monoclinic Cs5N3Se2 (space group C2/c, no. 15) | DFT (r2SCAN) | E_form -0.82 eV/atom
tetragonal F6GdRb3 (space group I4/m, no. 87), temperature: 1200 | PET-OMat, by heating in classical dynamics | temperature of the first symmetry change of the time-averaged structure in molecular dynamics with a universal interatomic potential 338 K
tetragonal AgBiS2 (space group I41/amd, no. 141) | DFT (r2SCAN) | V/N 22.5 Å³ per atom; vs expt.: AgBiS2 (P-3m1): volume = 22.79 Å³/atom (diffraction)
UPd2Pb (space group Fm-3m) | DFT (PBE) | calculated bandgap energy 0.00 eV
triclinic Ga2LiO6Sb (space group P1, no. 1) | r²SCAN+U | calculated bandgap energy 2.75 eV
Li2ThHg (space group Fm-3m) | DFT (r2SCAN) | modulus of rigidity 31 GPa | Young's modulus E 78 GPa
monoclinic Rb2SbScSe4 (space group P2/m, no. 10) | r²SCAN+rVV10 | net magnetization 0.00 μ_B/atom
orthorhombic CsH2O4P (space group Fdd2, no. 43) | DFT (r2SCAN) | E_form -1.96 eV/atom; vs expt.: CsH2O4P (P21/m): formation enthalpy = -374 kcal/mol (298 K)
trigonal LiScTe2 (space group P-3m1, no. 164) | hybrid DFT (HSE06) | calculated bandgap energy 1.22 eV
cubic N3TaTh (space group Pm-3m, no. 221) | DFT (r2SCAN) | calculated lowest direct bandgap 0.40 eV
cubic Ga2RhRu (space group Fm-3m, no. 225) | DFT (r2SCAN) | E_form -0.58 eV/atom
orthorhombic As3BaMn2Ni2 (space group Cmc21, no. 36) | DFT (r2SCAN) | maximum local magnetic moment 3.72 μB | μ_0M_s 0.56 T | unsigned degree of spin polarisation at EF 40 % | min(E_non-FM) − EFM 7 meV per magnetic atom
cubic F6KRb2V (space group Fm-3m, no. 225) | r²SCAN+U | ρ_calc 3.56 g/cc | decomposition energy (negative if stable) -15 meV atom⁻¹; vs expt.: density = 3.59 g/cm³ (elpasolite, powder)
tetragonal Ni4P2Y (space group P42/mnm, no. 136) | hybrid DFT (HSE06) | calculated bandgap energy 0.00 eV
Ir2FeGa (space group Fm-3m) | DFT (PBE) | V/N 13.9 Å³ per atom
triclinic Fe5Li4O24P6 (space group P-1, no. 2) | r²SCAN+U | maximum local magnetic moment 4.01 μB